DFT results

compound; space group; case; method; remark; result; expt.
CoS6V2; C2/m, monoclinic; lattice parameters set to MnV2S6 values; rVV10; -; "density of states within about 0.2 eV of the Fermi level 0.529 states/eV per atom; spin polarisation near the Fermi level 41.49 %; largest spin moment on one atom 0.346 μB"; -
Ag4Sc; I4/m, tetragonal; -; r2SCAN+SOC; -; density of states within about 0.2 eV of the Fermi level 0.338 states/eV per atom; -
MoSSe3Ti; P3m1, trigonal; (0001) biaxial strain, ε = +1.6%; GFN1-xTB (tight binding); doubtful: it relaxed to a cell whose proportions differ from the given one's by over 8%; "density of states within about 0.2 eV of the Fermi level 0.667 states/eV per atom; energy relative to the unstrained cell 4.775 meV/atom; mean in-plane stress, positive in tension 2.261 GPa"; -
Zr2SnN; R3m; on the lattice of Ti2SnN; HSE12s; -; "density of states within about 0.2 eV of the Fermi level 0.233 states/eV per atom; mean Fermi velocity 8.387 10⁵ m/s"; -
Cu4Ti3; I4/mmm, tetragonal; (001) biaxial strain, ε = +1%; r2SCAN+D3(BJ)-ATM; -; "density of states within about 0.2 eV of the Fermi level 0.398 states/eV per atom; spin polarisation near the Fermi level -6.50 %; largest spin moment on one atom 0.377 μB"; unstrained Cu4Ti3 (I4/mmm): ordered moment = 0.17 μB (single crystal, for Ti, 5 K, single-crystal neutron diffraction)
InZr2; I4/mmm, tetragonal; -; LDA; -; "density of states within about 0.2 eV of the Fermi level 0.955 states/eV per atom; mean Fermi velocity 3.535 10⁵ m/s"; -
CuAsSe; P-3m1; -; r2SCAN; -; "density of states within about 0.2 eV of the Fermi level 0.282 states/eV per atom; Drude plasma energy (mean over directions) 3.176 eV; Drude plasma energy (in the basal plane) 3.215 eV; Drude plasma energy (along c) 3.097 eV; resistivity times mean free path, ρλ (mean over directions) 27.77 10⁻¹⁶ Ω m²; resistivity times mean free path, ρλ (in the basal plane) 26.77 10⁻¹⁶ Ω m²"; -
AuGaNiSr; R3m, rhombohedral; -; BEEF-vdW; -; "density of states within about 0.2 eV of the Fermi level 0.529 states/eV per atom; mean Fermi velocity 6.062 10⁵ m/s"; -
LaPdPb2Si; I4mm; on the lattice of LaPdGe2Si; r2SCAN; -; density of states within about 0.2 eV of the Fermi level 0.227 states/eV per atom; -
N2TeZr2; P6_3/mmc, hexagonal; (0001) biaxial strain, ε = +2%; rev-vdW-DF2; -; density of states within about 0.2 eV of the Fermi level 0.100 states/eV per atom; -
NbSi4Ti; Amm2, orthorhombic; -; r2SCAN; -; "density of states within about 0.2 eV of the Fermi level 0.395 states/eV per atom; Drude plasma energy (mean over directions) 3.957 eV; resistivity times mean free path, ρλ (mean over directions) 15.52 10⁻¹⁶ Ω m²"; -
BaCu3O4; Cmmm, orthorhombic; (010) biaxial strain, ε = +3%; PBEsol+D3(BJ); -; "density of states within about 0.2 eV of the Fermi level 0.345 states/eV per atom; spin polarisation near the Fermi level -0.16 %; largest spin moment on one atom 0.199 μB"; -